Calculated properties

formula  symmetry  system  theory  theoretical bandgap [eV]  experimental value
NaSrAs  Pnma  -  HSE06+D3  2.00  -
LaCuPb3  Pm-3m  -  r2SCAN  0.00  -
K3GeClF6  P4/mbm  -  HSE06  6.75  -
BaPdP  P2_13  -  r2SCAN  0.00  -
CdSn2Br6  R-3m  -  HSE06  2.78  -
Li2HgSBr2  Cmc2_1  -  G0W0 with spin-orbit coupling  5.50  -
Hg2Ti2O(PO4)2  I4/m  start: r²SCAN  GW (G0W0@r2SCAN)  3.25  -
Sb2Se2S  P2_1/m  -  HSE06  1.25  Sb2Se2S (alloy, Pnma): band gap 1.25 eV (nanostructure, optical absorption)
NbS2Cl2  Cm  -  HSE06  1.95  NbS2Cl2 (C2/m): band gap 1.89 eV (single crystal, 298 K, indirect, optical absorption)
Li3H2F  Cmcm  -  DD-r2SCANH  5.53  -
Na2MgGeO4  Pmn2_1  -  r2SCAN  3.56  -
InSbSe  P-3m1  -  r2SCAN+rVV10  0.00  -
LiAsF6·3H2O  P63mc  -  HSE06  6.26  -
NaAgCrO4  Pnma  -  HSE06  3.16  -
tetragonal CuI  -  -  DD-r2SCANH with spin-orbit coupling  3.21  CuI (F-43m): band gap 3.1 eV (approximate value)
KF3  R-3m  -  HSE06  4.59  -
Cs3Nb(O2)4  I-42m  -  r2SCAN+rVV10  3.40  -
ScB3C3  P6_3/mcm  -  HSE06  0.00  -
Cs2CuSb  Cmcm  -  HSE06  1.78  -
Sc3Ir2Si3  Cmcm  -  r2SCAN  0.00  -
MgZnO2  R-3m  -  HSE06  4.47  Mg0.5Zn0.5O (alloy): band gap 4.5 eV (film, metastable solid solution)
Ca(SCN)2  C2/m  -  DD-r2SCANH  5.09  -
Ge2OF2  C2/m  -  HSE06  4.19  -
MnBr3  R3  -  HSE06  0.76  -
LiCuO  I4/mmm  -  HSE06  2.42  -
Cd7Te6I2  P-4m2  -  HSE06  1.80  -
NaLiO2  P63/mmc  -  HSE06  3.74  -
Si2HI  P3m1  -  r2SCAN+rVV10  1.34  -
Cd2ZnGe3O9  P-3  -  r2SCAN  2.51  -
Cs2YAcO4  P3m1  start: r²SCAN  GW (G0W0@r2SCAN)  4.51  -
Cd2P3Cl  C2/c  -  DD-r2SCANH with spin-orbit coupling  2.14  band gap 1.87 eV (powder)
Tl2Cu2ZrSe4  C2/m  -  HSE06  0.77  -